FeB (Cmcm), +1% uniaxial strain along [010] / CHGNet 0.3.0 (machine-learned potential) / volume per atom: 8 A^3/atom [lab value: unstrained FeB (Pnma): volume 8.23 Å³/atom (300 K, diffraction)]
Sn<sub>3</sub>SiC (Ima2), at 2 GPa / PET-OMat-S (machine-learned potential) / volume per atom: 20 A^3/atom
AlGaIn2N4 (Amm2) / DFT-HSE06 / volume per atom: 13 A^3/atom
In<sub>5</sub>N<sub>3</sub>P<sub>2</sub> (R3m) / MACE-MPA-0 (machine-learned potential) / volume per atom: 20 A^3/atom
Pt<sub>4</sub>GeS<sub>5</sub> (R-3m) / DFT-PBEsol / volume per atom: 16 A^3/atom
Sn<sub>2</sub>Ge<sub>5</sub>Te<sub>7</sub> (R-3m), +1% uniaxial strain along [0001] / DFT-r2SCAN / volume per atom: 28 A^3/atom
Ni5PbGe (P4/mmm) / DFT-HSE06 / volume per atom: 13 A^3/atom
Hf3AuN (Pm-3m), -2% biaxial strain in the (110) plane / PET-OMat-S (machine-learned potential) / volume per atom: 17 A^3/atom
HgCd3S3Te (R3m) / DFT-r2SCAN / volume per atom: 28 A^3/atom
TaCr<sub>2</sub>TiC<sub>2</sub> (P6<sub>3</sub>/mmc) / DFT-PBEsol / volume per atom: 11 A^3/atom
C9H3BCl4F2N2 (P-1) / rVV10 / volume per atom: 13 A^3/atom [lab value: volume 13.74 Å³/atom (90 K, diffraction)]
MnCdAl2 (I4/mmm) / DFT (LDA) / volume per atom: 15 A^3/atom
Ta<sub>2</sub>Hf<sub>2</sub>S<sub>5</sub>Se<sub>3</sub> (P3m1), at 3 GPa / r2SCAN+D3(BJ) / volume per atom: 20 A^3/atom
Ga<sub>2</sub>Co<sub>4</sub>FeMn (R3m), R3m order with 50% unlike pairs / DFT-r2SCAN / volume per atom: 12 A^3/atom
AuPt<sub>3</sub>Zr<sub>2</sub>Hf<sub>2</sub> (Fmm2) / DFT-r2SCAN / volume per atom: 19 A^3/atom
C6Cl2N2S4 (P21/c), +1.2% biaxial strain in the (001) plane / PET-OMat-S+D3(BJ) (machine-learned potential) (remark: doubtful: it relaxed to a cell whose proportions differ from the given one's by over 8%) / volume per atom: 17 A^3/atom [lab value: unstrained C6Cl2N2S4 (P21/c): volume 16.90 Å³/atom (293 K, diffraction)]
Hg<sub>7</sub>S<sub>2</sub>Se<sub>2</sub>Te<sub>3</sub> (R3m) / Stillinger-Weber (force field) / volume per atom: 29 A^3/atom
ScAgS<sub>2</sub> (P3m1) / DFT-PBEsol / volume per atom: 20 A^3/atom
CdAgAsS<sub>4</sub> (I-4) / PET-OMat-S+D3(BJ) (machine-learned potential) / volume per atom: 24 A^3/atom
RhV<sub>4</sub>Nb (F-43m), -3% uniaxial strain along [001] / DFT (LDA) / volume per atom: 13 A^3/atom
TiNiSi-type CoMnSi, +1% biaxial strain in the (001) plane / DFT-PBEsol / volume per atom: 12 A^3/atom [lab value: unstrained CoMnSi (Pnma): volume 12.27 Å³/atom (diffraction)]
Sn<sub>2</sub>Ir<sub>2</sub>SeS (Pc), -1.2% biaxial strain in the (010) plane / DFT-r2SCAN / volume per atom: 19 A^3/atom
CdMgS<sub>2</sub> (P4/mmm) / DFT-HSE06 / volume per atom: 19 A^3/atom
YNaRbCsCl<sub>6</sub> (F-43m) / optB88-vdW / volume per atom: 30 A^3/atom